PET-OMat-S (machine-learned potential) predicts that hexagonal BiCsGe (P63mc) (remark: without LO-TO splitting) has a highest zone-center phonon of 147 cm-1. r2SCAN gives orthorhombic K2MnS2 (Ibam) (+0.75% [100] uniaxial strain) a lattice constant a of 6.916 Å, a lattice constant b of 12.63 Å, a lattice constant c of 6.261 Å, a density of 2.396 g/cm³, a mean distance to the nearest neighbour of 2.732 Å and a shortest distance from S to its first shell of neighbours of 2.441 Å. Measurements on K2MnS2 (Ibam) find a = 6.932, b = 12.636, c = 6.179 Å (diffraction, on the paper's own axes). BEEF-vdW gives In2Ga2PAs3 (F-43m) a volume of 26.3 Å³/atom. DD-r²SCANH gives SrBi2TiO6 (R3) (remark: doubtful: the result may have an error that comes from the set-up or the analysis) an onset of strong absorption (10 per μm) of 4.454 eV, a reflectance at 589 nm of 15.94 %, a refractive index at 589 nm of 2.329, a refractive index at 193 nm of 2.507 and an extinction coefficient at 193 nm of 1.508. evGW0@r²SCAN predicts that tetragonal MoO12W3 (I4mm) (+2.4% [100] uniaxial strain) (remark: doubtful) has an extinction coefficient at 589 nm of 0.203. HSE06 gives rhombohedral O7Pb4S (R3) a computed band gap of 0.00 eV. r2SCAN gives SrAl2O4 (P21) (-1% biaxial strain in the (100) plane) a computed smallest direct gap of 5.038 eV. When unstrained SrAl2O4 (P21) is measured, the band gap is 6.5 eV. PET-OMat-S (machine-learned potential) predicts that tetragonal FeGa5La (P4/mmm) (remark: not the ground state) has a shear modulus (Hill average) of 50.04 GPa, a Young's modulus (Hill average) of 122.2 GPa, an elastic constant C11 of 142.9 GPa, an elastic constant C12 of 23.96 GPa, an elastic constant C13 of 48.36 GPa and an elastic constant C33 of 130.3 GPa. r2SCAN predicts that tetragonal Ag4MgPd4 (I4/mmm) ((110)-plane biaxial strain: +1.5%) has a volume of 16.2 Å³/atom. PBEsol gives La4Ti3O12 (R-3) (+1.8% shear strain between [11-20] and [1-100]) a computed band gap of 2.91 eV. Experimentally, unstrained La4Ti3O12 (R-3) has a band gap of 3.95 eV (powder, diffuse reflectance onset). HSE06 predicts that tetragonal O4Sn2Zr (P42/mbc) (constrained to the Sn2TiO4 lattice) has a computed smallest direct gap of 2.153 eV, an elastic constant C11 of 96.41 GPa, an elastic constant C12 of 106.5 GPa, an elastic constant C13 of 54.23 GPa, an elastic constant C33 of 225.7 GPa and an elastic constant C44 of -4.84 GPa. HSE06+D3 predicts that triclinic C6H6TlIO2 (P-1) (constrained to the C6H6AlIO2 lattice) has a computed band gap of 3.83 eV.